First-principles data

According to r2SCAN, O3-type sodium chromium oxide (keeping the NaMoO2 lattice) has a highest spin magnetic moment among all atomic sites of 2.846 Bohr magnetons. At the PBE+U level, Cs2LiCoF6 (space group P-3m1) shows a highest spin magnetic moment among all atomic sites of 3.230 Bohr magnetons. At the LDA level, Sn3CuO4 (space group R3m) (1 GPa) shows a highest spin magnetic moment among all atomic sites of 0.000 Bohr magnetons. At the PBE level, Mn2Pt3C (space group P4332) shows a highest spin magnetic moment among all atomic sites of 3.600 Bohr magnetons. According to PBE+U, CrMnP2O8 (space group P21/m) has a highest spin magnetic moment among all atomic sites of 3.910 Bohr magnetons. According to PBE+U, Ba3RhFeO6 (space group R-3c) has a highest spin magnetic moment among all atomic sites of 4.210 Bohr magnetons. At the PBE+U level, CoNbO4 (space group C2/m) shows a highest spin magnetic moment among all atomic sites of 0.000 Bohr magnetons. At the PBE+U level, Cr2Te2O9 (space group Fdd2) shows a highest spin magnetic moment among all atomic sites of 1.320 Bohr magnetons. According to PBE+U, Fe2CoMo3O12 (space group Cmm2) has a highest spin magnetic moment among all atomic sites of 4.300 Bohr magnetons. According to LDA, A-type neodymium sesquioxide has a highest spin magnetic moment among all atomic sites of 2.966 Bohr magnetons. As measured, it has an ordered moment of 1.87 μB (for Nd, give or take 0.1, at 0.28 K, by neutron diffraction, on a polycrystal). According to HSE06, a 2D form of nickelous bromide has a highest spin magnetic moment among all atomic sites of 1.595 Bohr magnetons. According to PBE, a 2D form of Cr2IBr5 (biaxially strained in plane by -1%) has a highest spin magnetic moment among all atomic sites of 2.892 Bohr magnetons. At the HSEsol level, Tl2LiFeF6 (space group P-3m1) shows a highest spin magnetic moment among all atomic sites of 4.308 Bohr magnetons. According to vdW-DF2, FeAlF5 (space group Immm) ([010] axis strained uniaxially by +1.5%) has a highest spin magnetic moment among all atomic sites of 3.697 Bohr magnetons, an energy relative to the unstrained structure of 1.071 meV atom⁻¹ and a σ (uniaxial, tension positive) of 1.738 GPa. At the HSE06 level, Ba2TiRuO6 (space group P4/mmm) (remark: doubtful) shows a highest spin magnetic moment among all atomic sites of 0.101 Bohr magnetons. At the PBE+U level, Eu5Si2Sb2 (space group Cmce) shows a highest spin magnetic moment among all atomic sites of 6.790 Bohr magnetons. According to PBE, YCo2NiSn2 (space group P-62m) has a highest spin magnetic moment among all atomic sites of 0.450 Bohr magnetons. At the PBE0 level, LaBi2FeO6 (space group R3) shows a highest spin magnetic moment among all atomic sites of 4.195 Bohr magnetons. At the PBE level, La2ScTiO6 (space group P4/mmm) (at 8 GPa) (remark: doubtful) shows a highest spin magnetic moment among all atomic sites of 0.150 Bohr magnetons. According to PBEsol, Cs2MnTe2 (space group Ibam) (-3% uniaxial strain along [010]) has a highest spin magnetic moment among all atomic sites of 4.070 Bohr magnetons, an energy relative to the unstrained structure of 3.672 meV atom⁻¹ and a σ (uniaxial, tension positive) of -0.888 GPa. According to PBE+U, Mn6SnO8 (space group Immm) has a highest spin magnetic moment among all atomic sites of 4.530 Bohr magnetons. According to HSE06, a sheet of VCrCl6 (+3% biaxial strain in its plane) has a highest spin magnetic moment among all atomic sites of 2.786 Bohr magnetons. At the PBE level, ZnMnO3 (space group I4/mcm) shows a highest spin magnetic moment among all atomic sites of 2.095 Bohr magnetons. At the PBE level, Ni2Ga3Ge (space group Fd-3m) shows a highest spin magnetic moment among all atomic sites of 0.000 Bohr magnetons.